crystal, space group, system, theory, remark, result, experiment
ordered Cd0.5Zn0.5O, P3m1, -, DFT-PBEsol, -, average volume per atom 13.8 Å^3/atom, -
MoTiSi4, F222, -, DFT-PBE, -, formation energy per atom -0.50 eV/atom, -
sphalerite (ZnS), -, "(110) face, 7.6 Å film", PBE0@PBE, -, conduction band minimum below the vacuum level 2.86 eV, "electron affinity = 3.8 eV ((110) face, photoemission ionisation energy minus band gap)"
rock-salt LiCl, -, "(110) face, 9.0 Å film", rSCAN, doubtful: it includes the strain energy of another functional's geometry, E_surf 0.40 J/m², -
ordered Hf0.5Zr0.5O2, P-4m2, "neutral vacancy on the zirconium sublattice, under +2.4% of biaxial strain in the (001) plane, 24-atom cell", DFT-PBE, doubtful, maximum site-projected spin moment 0.612 μB, -
Si5GeN8, I-4, -, DFT-PBEsol, -, v_t (polycrystal) 5.923 km s⁻¹; Debye temperature from elastic constants 914.5 K, -
SnO, -, 2D sheet, PBE+D3(BJ), -, conduction band minimum below the vacuum level 2.43 eV, -
ordered Ga0.5Al0.5As0.5P0.5, I2_12_12_1, -, DFT-PBE, -, formation energy referenced to the P-4m2 phases of GaAlP2 and GaAlAs2 4.064 meV per atom, -
SnZrGeSiO8, Pm, "nitrogen substitutional on oxygen (next to 2 Ge and 1 Sn), 6.25% N", MS2, -, net magnetic moment of the simulation cell (spin only) 1 μB; maximum site-projected spin moment 0.610 μB, -
InSb-I, -, "(110) face, 13.8 Å film", DFT-PBEsol, -, ionization energy 4.53 eV, "ionisation energy = 4.77 eV (single crystal, (110) face, photoelectric threshold)"
ordered In1.5Al0.5O3, R3, -, PBE+D3, -, average volume per atom 11.9 Å^3/atom, -
AlScLa2O6, R-3, -, DFT-PBE, doubtful, harmonic mean of the directional hole effective masses 1.028 mₑ, -
Na3Li3Cl4Br2, C2/m, -, PET-MAD-S 1.6 (machine-learned potential), -, average volume per atom 20.8 Å^3/atom, -
Si4C3Ge, Cm, "(010) face, 4.8 Å film", DFT-PBE, -, E_vac − E_F 4.96 eV, -
orthorhombic PtSi, -, "gallium substitutional on silicon, 1 in 16", PET-MAD-S 1.6 (machine-learned potential), -, substitution energy E_sub -0.30 eV, -
zinc-blende Si0.5Ge0.5, F-43m, -, DFT (LDA), -, G_H 62.62 GPa; isotropic Young's modulus in the Voigt–Reuss–Hill (VRH) scheme 151.2 GPa; enthalpy of mixing ΔH_mix with respect to pure Fd-3m silicon and Fd-3m germanium 20.60 meV per atom; Poisson's ratio ν_H in the Hill approximation 0.207; isotropic aggregate V_P 6.459 km s⁻¹; v_t (polycrystal) 3.926 km s⁻¹, -